Crystal  Symmetry  Case  Functional  Remark  Result  measured
AlB2-type uranium diboride  -  neutral O interstitial, cell size N_atoms = 36  AM05+U  -  density of states within about 0.4 eV of the Fermi level 0.794 states/eV per atom  -
Zr6FeCo5 (010) surface  Cmmm  t_film = 20.0 Å  DFT-r2SCAN  -  surface energy 2.00 J/m²  -
1T-TaTe2  P-3m1  sheet, 2 layers  rVV10  -  cleavage energy 0.48 J/m²  -
ordered Cd0.5Zn0.5Se  Pmn21  neutral Cd-site vacancy, cell size N_atoms = 32  DD-r²SCANH  doubtful: the moment doesn't fit the electron count, so bands are partly filled on this k-mesh  calculated widest gap near the Fermi level 1.623 eV; calculated gap between filled and empty levels 0.000 eV; net spin moment of the cell 1 μB; largest spin moment on one atom 0.181 μB  undoped Cd0.5Zn0.5Se (alloy, F-43m): band gap = 2.1 eV (experimental value quoted from Adachi's 2009 compilation)
La2Pd3ZnGe4  C222  Sn substituting for Ge (site 2 of 3), 1 in 12  r²SCAN+SOC  -  density of states within about 0.4 eV of the Fermi level 0.390 states/eV per atom  -
Rb4Au2O (010) surface  C2/m  t_film = 10.8 Å  DFT-r2SCAN  -  ionization potential 2.70 eV  -
Rb2TeAt6  I4/m  (101) surface, 20.2 Å film  DFT-r2SCAN  -  surface energy 0.07 J/m²  -
Pd6SnTe2 (10-10) surface  P-62m  t_film = 6.4 Å  DFT (LDA)  doubtful: it includes the strain energy of another functional's geometry  surface energy 1.08 J/m²  -
SrPtAs (11-20) surface  P-6m2  t_film = 6.4 Å  DFT-r2SCAN  -  density of states within about 0.2 eV of the Fermi level 0.867 states/eV per atom  -
Ta3TiV2C6  P3m1  substitutional Si on the C site (site 2 of 6), 1 out of 24  DFT-PBEsol  -  substitution energy 3.61 eV  -
LiMnIrO6  P312  (11-20) surface, 5.0 Å film  r²SCAN+rVV10  doubtful: it includes the strain energy of another functional's geometry  surface energy 0.89 J/m²  -
ordered AlP0.4Sb0.6  I-4m2  neutral Al-on-Sb antisite (site 2 of 2), pure-element reservoirs, 50-atom supercell  DFT-PBEsol  -  formation energy 2.59 eV  -
ordered Mg0.2Zn0.8Sc (101) surface  P4/mmm  t_film = 9.7 Å  DFT-r2SCAN  -  density of states within about 0.2 eV of the Fermi level 1.035 states/eV per atom  -
Ti2Ag  I4/mmm  substitutional Al on the Ti site, 1 out of 18  DFT-PBEsol  -  substitution energy -0.53 eV  -
CoNiCu  P4mm  -  EAM (force field)  -  bulk modulus 158 GPa  -
YNi2Zn4  P42/mnm  -  DFT-HSE06  -  density of states within about 0.4 eV of the Fermi level 0.295 states/eV per atom  -
Ti3Pd5  P4/mmm  substitutional Nb on the Pd site (next to 9 Pd and 5 Ti), 1 out of 20  OFR2  -  density of states within about 0.4 eV of the Fermi level 0.829 states/eV per atom  -
BaPd2Sb2 (100) surface  P4/nmm  t_film = 9.4 Å  HSE12s  -  work function 3.86 eV  -
InSn  Pmmn  -  DFT-PBEsol  -  density of states within about 0.4 eV of the Fermi level 0.476 states/eV per atom  -
ScInZnSe3 (110) surface  Cmcm  t_film = 7.5 Å  HISS  -  calculated smallest direct gap 2.994 eV  -
Al6PAs5  C222  -  DFT (LDA)  -  calculated widest gap near the Fermi level 1.277 eV; calculated gap between filled and empty levels 1.277 eV  -
ZnHfN2 (110) surface  I-42d  t_film = 9.9 Å  DFT-r2SCAN  -  ionization potential 4.03 eV  -
LiLuTe2  P-3m1  -  PET-MAD-S 1.6 (machine-learned potential)  -  volume 27.4 Å³ per atom  -
Ga2AlAs3  R3  substitutional Ge on the Al site (site 1 of 2), 1 out of 8  DFT (LDA)  doubtful  net spin moment of the cell 0.000 μB; largest spin moment on one atom 0.000 μB  -